When BaSrZr$_2$O$_6$ in Pmm2, no. 25 is calculated with rigid-ion Morse (force field) (remark: doubtful), the volume is 14.6 Å³ per atom.

We ran PET-OMAD-S (machine-learned potential) on BaSrTi$_2$O$_6$ in Fm$\bar{3}$m, no. 225 (ε_[110] = -0.5%, uniaxial) and found that its volume is 12.1 Å³ per atom.

We ran r²SCAN+SOC on 3C-SiC and found that its volume is 10.3 Å³ per atom. As measured, it has a volume of 10.35 Å³/atom (diffraction).

We ran GGA-PBE on LiZnP in F-43m and found that its volume is 15.8 Å³ per atom. Measurements on it find a volume of 16.08 Å³/atom (diffraction).

We ran PW91 on WMoO$_6$ in Fm$\bar{3}$m, no. 225 ((001)-plane biaxial strain: +1%) and found that its volume is 14.3 Å³ per atom.

We ran GFN1-xTB (tight binding) on MoSSe in P3m1 (remark: doubtful: it relaxed to a cell whose proportions differ from the given one's by over 8%) and found that its volume is 19.0 Å³ per atom.

When HfZrNi$_2$Sn$_2$ in R3m, no. 160 ((11$\bar{2}$0)-plane biaxial strain: +3%) is calculated with MACE-MPA-0 (machine-learned potential), the volume is 19.8 Å³ per atom.

When TiGeSi in F222, no. 22 (ε_[100] = -1.5%, uniaxial) is calculated with CHGNet 0.3.0 (machine-learned potential), the volume is 15.1 Å³ per atom.

We ran GGA-PBE on HfN in F-43m and found that its volume is 14.6 Å³ per atom. Experimentally, HfN (Fm-3m) has a volume of 11.53 Å³/atom (diffraction).

We ran GFN1-xTB (tight binding) on In2GaP3 in P3m1 (-0.75% uniaxial strain along [0001]) and found that its volume is 24.8 Å³ per atom.

When CuAu-ordered GaAlAs$_2$ in P$\bar{4}$m2, no. 115 ((001)-plane biaxial strain: -2%) is calculated with SCAN, the volume is 22.3 Å³ per atom.

We ran SevenNet-0 (machine-learned potential) on Y$_2$HfGeO$_7$ in Cm, no. 8 (ε_[010] = +1.6%, uniaxial) and found that its volume is 15.6 Å³ per atom.

We ran GGA-PBEsol on SnSi$_7$ in P3m1, no. 156 ((0001)-plane biaxial strain: +2%) and found that its volume is 22.3 Å³ per atom.

When NaLaTi$_2$O$_6$ in I$\bar{4}$2m, no. 121 is calculated with GGA-PBEsol, the volume is 11.4 Å³ per atom.

When Li$_{12}$Au$_4$SO$_{11}$ in Amm2, no. 38 is calculated with GGA-PBEsol, the volume is 11.1 Å³ per atom.

We ran GGA-PBE on CsCl-type IrGa and found that its volume is 14.3 Å³ per atom. Experiment gives it a volume of 13.55 Å³/atom (diffraction).

When K$_3$Cl$_2$Br in P$\bar{6}$m2, no. 187 (P$\bar{6}$m2 chemical order, 19% hetero-pairs) is calculated with GGA-PBE, the volume is 33.9 Å³ per atom.

We ran GGA-PBE on beta-Ge$_3$N$_4$ in P6$_3$/m, no. 176 ((0001)-plane biaxial strain: +2%) and found that its volume is 13.3 Å³ per atom.

We ran TPSS on simple cubic Ge in Pm$\bar{3}$m, no. 221 and found that its volume is 18.4 Å³ per atom. In the lab, Ge (Fd-3m) shows a volume of 22.63 Å³/atom (298 K, diffraction).

When Cd$_4$ZnSe$_4$Te in R3m, no. 160 (ε_[0001] = +2%, uniaxial) is calculated with GGA-PBE, the volume is 30.0 Å³ per atom.

We ran RPBE on Rb$_3$Na$_2$Br$_5$ in I4/mmm, no. 139 ((001)-plane biaxial strain: +4.5%) and found that its volume is 43.7 Å³ per atom.

We ran LDA on Ba6PtSnO2 in P4/mmm and found that its volume is 29.6 Å³ per atom.

We ran rigid-ion Morse (force field) on Mg$_3$ZnO$_4$ in P4/mmm, no. 123 and found that its volume is 9.4 Å³ per atom.

When B2 TiZn in Pm$\bar{3}$m, no. 221 is calculated with LDA, the volume is 14.3 Å³ per atom.

When NiAs-type PtSn (ε_[0001] = -0.5%, uniaxial) is calculated with r²SCAN, the volume is 20.3 Å³ per atom. In the lab, unstrained PtSn (P63/mmc) shows a volume of 19.81 Å³/atom (diffraction).

We ran GGA-PBE on GaAs and found that its volume is 23.8 Å³ per atom. Experiment gives it a volume of 22.59 Å³/atom (diffraction).

When GeSc2Te4 in Cccm is calculated with GGA-PBE, the volume is 29.3 Å³ per atom.

When KTlCr$_2$F$_6$ in Fm$\bar{3}$m, no. 225 ((001)-plane biaxial strain: +3%) is calculated with GGA-PBEsol, the volume is 14.8 Å³ per atom.

We ran GGA-PBEsol on InGaN$_2$ in P3m1, no. 156 ((10$\bar{1}$0)-plane biaxial strain: +1%) and found that its volume is 13.6 Å³ per atom.

We ran GGA-PBE on Ni$_3$AgAl$_4$ in Cmmm, no. 65 and found that its volume is 13.3 Å³ per atom.

When Hf$_2$Nb$_3$N$_5$ in R$\bar{3}$m, no. 166 (20 GPa) is calculated with GGA-PBE, the volume is 10.5 Å³ per atom.

When trigonal Se in P3$_1$21, no. 152 is calculated with optB88-vdW (remark: doubtful: it relaxed to a cell whose proportions differ from the given one's by over 8%), the volume is 26.2 Å³ per atom. Experimentally, Se (P3121) has a volume of 27.10 Å³/atom (diffraction).